According to r2SCAN+rVV10, SmNi2As2 [I4/mmm] has a spin polarization P of the electric current (P < 0 for minority spin) of 0.00 %, an rms Fermi velocity of 5.98 10⁵ m/s, a lowest intraband plasma frequency over all polarization directions of 4.18 eV, a ρλ figure of merit of 15.3 10⁻¹⁶ Ω m², a ρ × λ (best axis) of 12.5 10⁻¹⁶ Ω m² and a ρλ figure of merit along the least favorable axis of 17.2 10⁻¹⁶ Ω m². At the r2SCAN meta-GGA level, the (11-20) surface of Mn3Ni2Cu [P-3m1] shows a WF of 4.44 eV. At the r2SCAN meta-GGA level, Mg₆BaSi₂As₂ [R-3m, #166] shows a crystal density of 3.11 g/cm3, an E_hull (compound itself excluded from the hull) of -1 meV atom⁻¹ and a cohesive energy per atom of 3.13 eV atom⁻¹. At the r2SCAN+rVV10 level, Ge₄Te₃S [C2/m, #12] shows an average volume per atom of 26.8 Å³/atom. According to r2SCAN meta-GGA, AlSi₂ [I4₁/amd, #141] has a bulk modulus of 73 GPa. At the r2SCAN+U level, K₂Cu₂Se₃O₉ [C2/m, #12] shows a total magnetic moment per atom of 0.00 μB per atom. According to r2SCAN meta-GGA, CrNdB₄ [Cmmm, #65] (remark: metallic, and in good metals electrons carry most of the heat) has a mean sound velocity (Debye average) of 5.97 km s⁻¹, a max. P-wave velocity V_P over all directions of 8.67 km s⁻¹, a minimum acoustic velocity v_min over all propagation directions of 4.90 km s⁻¹, a Z_ac (polycrystalline) of 52.6 MRayl and a Cahill–Watson–Pohl κ_L,min at T = 300 K of 1.58 W/(m K). According to Boltzmann equation in r2SCAN+U, VOF [Pnma, #62] (temperature: 300) (remark: without scattering by spins) has an average lattice thermal conductivity at 300 K from the Boltzmann transport equation with r2SCAN+U of 21.77 W/(m K), a r2SCAN+U phonon thermal conductivity at 300 K in the direction of poorest heat conduction of 14.4 W/(m K) and a r2SCAN+U anisotropy ratio (max/min) of the lattice thermal conductivity at 300 K of 2.5. At the r2SCAN meta-GGA level, CuAg₂F₈ [P2₁/c, #14] shows a total magnetic moment per atom of 0.09 μB per atom. In the lab, ScBO3 (R-3c) shows a thermal conductivity of 23 W/(m K) (along c, 300 K, absolute steady-state longitudinal heat flow). According to HSE06 hybrid DFT, calcite-type ScBO3 [R-3c] (temperature: 300) has a κ_L along c at 300 K (HSE06, phonon BTE) of 17.74 W/(m K). At the r2SCAN meta-GGA level, BeCaO₂ [I-42d, #122] shows a total magnetic moment per atom of 0.00 μB per atom. According to r2SCAN+rVV10, Na2S3 [Cm] has a crystal density of 2.16 g/cm3, an E_hull (compound itself excluded from the hull) of 29 meV atom⁻¹ and a cohesive energy per atom of 3.10 eV atom⁻¹. According to strained cells' stresses (r2SCAN+rVV10), In₄TeSe₂ [Pnnm, #58] (temperature: 600, bands: hse06, carriers: electrons, doping: 19) has a P-wave modulus (AMSET input) of 57 GPa. According to DFT-LDA, Ta₂Ti₂C₃Cl₂ [P-3m1, #164] has a bulk modulus of 92 GPa. At the r2SCAN+rVV10 level, NF₇C [P2₁/m, #11] shows a ΔH_f of -1.38 eV atom⁻¹. At the r2SCAN meta-GGA level, Be₂Ge₃O₈ [P2/m, #10] shows a total magnetic moment per atom of 0.00 μB per atom. According to r2SCAN meta-GGA, ZnSi₅As₂(001) [P-4m2, #115] has an E_surf of 0.71 J/m². At the HSE06 hybrid DFT level, ZnAl2GeAs4 [I-42m] shows a calculated band gap of 1.59 eV. At the r2SCAN meta-GGA level, SnNb₂Hf [P4₂/mmc, #131] shows an average volume per atom of 19.6 Å³/atom. At the r2SCAN meta-GGA level, Bi₃SbAs₂ [Cm, #8] shows a total magnetic moment per atom of 0.00 μB per atom. At the derived from AMSET without the carriers' screening of phonons (r2SCAN's bands fitted to HSE06's, with spin-orbit coupling), and from the phonons' Boltzmann equation (r2SCAN+rVV10) level, MgPo [R-3m, #166] (temperature: 900, bands: hse06, carriers: electrons, doping: 19) shows a dimensionless figure of merit at 900 K, optimised over electron concentration, with the phonon thermal conductivity scaled from 300 K of 1.09. According to phonons alone in PBEsol, with the spins held in order, at 300 K, MnCoAs [F-43m] has a phonon-limited electrical resistivity at 300 K of 46.00 uOhm cm and a phonon-limited electron MFP at 300 K of 3.1 nm. According to HSE06 hybrid DFT, SnAgCu₂P₇ [P2₁/m, #11] has a total magnetic moment per atom of 0.00 μB per atom. According to r2SCAN meta-GGA, Al₄Ir₃Os(211) [Im-3m, #229] has an E_surf of 2.89 J/m².